Computed values

- Hf2ZrPb3 in Cmmm: HSE06 softest optical mode frequency at q = 0 (negative if unstable) 55.27 cm^-1
- AuGaS2 in I-42d: BEEF-vdW (remark: without LO-TO splitting) highest Γ-point phonon frequency 328 cm^-1
- Ba8SbAs3 in Amm2: WC theoretical energy band gap 0.00 eV
- La2NiSi in R3m: r2SCAN electron-phonon resistivity at 300 K 124.6 μΩ cm
- 6H-silicon carbide, at a pressure of 7.5 GPa: PET-OMat-S (machine-learned potential) cell volume per atom 10.1 A^3/atom [experiment: SiC (6-layer polytype, P63mc) at ambient pressure: volume = 10.36 Å³/atom (diffraction)]
- Cd4SeTe3 in Amm2: HSE06 theoretical energy band gap 1.22 eV
- SrCa3Te2S2 in Cmmm, -1.5% isotropic strain within the (001) plane: r2SCAN cell volume per atom 28.6 A^3/atom
- Ti3IrAgIn3 in P-6: PET-MAD-S 1.6 (machine-learned potential) formation energy -0.38 eV/atom
- NiAl2 in Fm-3m: vdW-DF softest optical mode frequency at q = 0 (negative if unstable) 250.1 cm^-1
- Mg2Y2LuIn in P-3m1, -1.5% biaxial strain in the (0001) plane: PET-OMAD-S (machine-learned potential) softest optical mode frequency at q = 0 (negative if unstable) 71.03 cm^-1
- BaCaN4 in C2: HSE06 cell volume per atom 15.6 A^3/atom
- Ag2CdSnS4 in Pm, [100] axis strained uniaxially by +4.5%: r2SCAN+rVV10 cell volume per atom 24.6 A^3/atom
- stannite-type Cu2CdSnTe4, [001] axis strained uniaxially by -1.6%: r2SCAN ⟨ε⊥⟩ 0.623 %
- HfGe2 in Cmcm, -1.5% biaxial strain in the (001) plane: r2SCAN cell volume per atom 17.4 A^3/atom [experiment: unstrained HfGe2 (Cmcm): volume = 18.03 Å³/atom (diffraction)]
- LaYPd2O5 in Pm: HSE06 theoretical energy band gap 2.91 eV
- BaIn2Te3Se in C2: PBEsol bulk modulus 25 GPa
- Y2Cu2GeSn in P-6m2: r2SCAN (remark: without LO-TO splitting) highest Γ-point phonon frequency 240 cm^-1
- AsNO in Cc, constrained to the PNO lattice: HSE06 (remark: without LO-TO splitting) highest Γ-point phonon frequency 1047 cm^-1
- Zr2TiNi in P4/mmm: SOGGA theoretical energy band gap 0.00 eV
- CaHfGa in P4/nmm: HSE06 softest optical mode frequency at q = 0 (negative if unstable) 96.18 cm^-1
- CuZn2InS4 in I-42m, constrained to the CuZn2GaS4 lattice: MN15 theoretical direct band gap 3.880 eV
- CdSnZn2Te4 in I-4, [001] axis strained uniaxially by -1.5%: PBEsol cell volume per atom 33.0 A^3/atom
- ZrCuGaAl in Pmmm: PET-MAD-S 1.6 (machine-learned potential) softest optical mode frequency at q = 0 (negative if unstable) 88.89 cm^-1
- Mg2SiSe4 in Fd-3m: r2SCAN me* 0.12 m_0